Calculated properties

Calculations on rhombohedral B6Sb (space group R-3m, No. 166) with MACE-MPA-0 (machine-learned potential) yield a B0 of 172 GPa.
Calculations on orthorhombic Cu2HgSnS4 (space group Pmn21, No. 31) with r²SCAN yield a ΔEf of -0.40 eV/atom.
With GGA-PBEsol, we obtain for tetragonal SrCdO2 (space group P4/mmm, No. 123) (on the lattice of CaCdO2) an avg. NN distance rNN of 2.359 Å and an average nearest-neighbor distance at the 6-coordinate Sr site of 2.363 Å.
Calculations on AuSbSSe (space group R3m) (at 4 GPa) with GGA-PBEsol yield a unit-cell parameter a of 3.881 Å, a D_calc of 7.066 g/cc, an avg. NN distance rNN of 2.380 Å, a distance from selenium to the closest atom in its first coordination shell of 2.362 Å, a longest Se bond length in the first coordination shell of 2.362 Å and a volumetric strain of -10.02 %.
Calculations on In2GaAs3 (space group I-4m2) (+3% biaxial strain in the (001) plane) with PBE+D3 yield a volume of 28.2 Å^3/atom.
With GW (G₀W₀@PBE), we obtain for trigonal ordered Ga0.5Al0.5N (space group P3m1, No. 156) a computed minimum direct band gap of 3.847 eV.
With Stillinger-Weber (force field), we obtain for rhombohedral ordered ZnS0.5Se0.5 (space group R3m, No. 160) a volume of 21.4 Å^3/atom.
Calculations on a two-dimensional structure of ordered Mo0.5W0.5S2 (+1.5% uniaxial strain in its plane, at right angles to a shortest lattice vector) with PET-OMAD-S+D3(BJ) (machine-learned potential) yield a strain energy Es of 2.358 meV atom⁻¹ and a uniaxial stress as force per unit width (positive for tension) of 1.788 N/m.
Calculations on orthorhombic Ca2CdGeO5 (space group Pmm2, No. 25) (+1.5% shear strain between [100] and [001]) with LAK yield a computed bandgap energy of 2.08 eV.
Calculations on orthorhombic titanium monosilicide (TiSi) (space group Cmmm, No. 65) with GGA-PBE yield a volume of 14.6 Å^3/atom.
With PET-OMat-S (machine-learned potential), we obtain for Li4Fe3NiO8 (space group R-3m) a volume of 9.2 Å^3/atom.
When unstrained CsAu (Pm-3m) is measured, the volume is 38.71 Å³/atom (diffraction). With r²SCAN+D3(BJ), we obtain for CsCl-type CsAu (space group Pm-3m) (+1.2% uniaxial strain along [001]) a volume of 37.7 Å^3/atom.
With GGA-PBE, we obtain for cubic cadmium difluoride (-1.2% biaxial strain in the (001) plane) a strain energy Es of 2.136 meV atom⁻¹ and an average in-plane normal stress (+ tensile, − compressive) of -2.291 GPa.
Experimentally, unstrained ScN (Fm-3m) has a volume of 10.94 Å³/atom (diffraction). With optB88-vdW, we obtain for hexagonal scandium(III) nitride (ScN) (space group P63/mmc, No. 194) (-0.75% biaxial strain in the (0001) plane) a volume of 13.3 Å^3/atom.
Calculations on CsCl-type CaTl (space group Pm-3m, No. 221) (+1.12% shear strain between [001] and [110]) with GGA-PBE yield an avg. NN distance rNN of 3.363 Å, a distance from calcium to the closest atom in its first coordination shell of 3.363 Å and a longest Ca bond length in the first coordination shell of 3.399 Å.
With GGA-PBE, we obtain for rhombohedral NbTaCSi (space group R3m, No. 160) a volume of 14.2 Å^3/atom.